Calculated properties

When PtHgIn (No. 160) is calculated with r2SCAN, the volume is 22.2 Å³/atom.
We ran PBE on K2TaNbO6 (P4/mmm) and found that its volume is 13.0 Å³/atom.
We ran PBE on Ba2TiSnO6 (No. 123) (+2% uniaxial strain along [001]) and found that its volume is 14.0 Å³/atom.
We ran PET-MAD-S 1.6 (machine-learned potential) on TiCrAlC (No. 164) (-2% biaxial strain in the (0001) plane) and found that its volume is 12.0 Å³/atom.
We ran PBE on Pt2GeSi (Pmn21) (-1.5% biaxial strain in the (001) plane) and found that its volume is 15.9 Å³/atom.
When TiNiCu2Al8 (P422) (-1.2% biaxial strain in the (110) plane) is calculated with PBEsol, the volume is 14.9 Å³/atom.
When NiAs-type PtSn (No. 194) is calculated with r2SCAN, the volume is 20.4 Å³/atom. As measured, it has a volume of 19.81 Å³/atom (diffraction).
We ran PBEsol on Li2CoGeO4 (No. 10) and found that its volume is 8.8 Å³/atom.
When Al2AsP (P3m1) is calculated with PBE+D3, the volume is 21.9 Å³/atom.
We ran PBE on ZrRh (Pm-3m) and found that its volume is 17.9 Å³/atom. In the lab, it shows a volume of 17.89 Å³/atom (diffraction).
When Au4Ga4Se6TeS (No. 38) is calculated with PBE, the volume is 38.1 Å³/atom.
We ran PET-OMAD-S (machine-learned potential) on cubic lanthanum aluminate and found that its volume is 10.9 Å³/atom. In the lab, it shows a volume of 11.08 Å³/atom (diffraction).
When Hf2TiS3Se3 (No. 8) is calculated with rev-vdW-DF2, the volume is 22.4 Å³/atom.
When MgInAlO4 (No. 74) (-1.5% biaxial strain in the (001) plane) is calculated with PBEsol, the volume is 11.0 Å³/atom.
We ran MACE-MPA-0 (machine-learned potential) on SiGe7 (Pmm2) and found that its volume is 22.9 Å³/atom.
We ran PBEsol on Sn2AlTaO6 (No. 123) and found that its volume is 12.0 Å³/atom.